First-principles data

Q: What does HSE06+D3 give for Li2EuGeS4 [I-42m]?
A: The computed band gap is 2.0 eV.
In experiments on it, the band gap is 2.54 eV.

Task: estimate the HSEsol result for trirutile CoTa₂O₆.
Answer: computed band gap 3.8 eV
As measured, it has an optical gap of 3.22 eV (taking the gap as direct, at an unstated temperature, by diffuse reflectance, on a powder).

Q: What does r2SCAN with spin-orbit coupling give for diamond-cubic Ge (with r2SCAN cell and atomic positions)?
A: The computed band gap is 0.3 eV.

Task: estimate the DFT-LDA result for ScAlO₃ perovskite.
Answer: computed band gap 4.7 eV

Task: estimate the HSE06+D3 result for EuGa2Se4 [Fddd].
Answer: computed band gap 2.0 eV

Q: What does PBE0 give for Zn₂MoO₄(TeO₃) [P2₁] (with r2SCAN cell and atomic positions)?
A: The computed band gap is 5.5 eV.

Q: What does G0W0@HSE06 give for defect chalcopyrite CdIn₂Te₄ (at the r2SCAN+rVV10 geometry)?
A: The computed band gap is 2.0 eV.
Experiment gives it a band gap of 1.26 eV.

Task: estimate the r2SCANh result for rock salt SrS [Fm3̄m] (at the r2SCAN+rVV10 geometry).
Answer: computed band gap 3.5 eV
In the lab, SrS (Fm-3m) shows a band gap of 4.1 eV.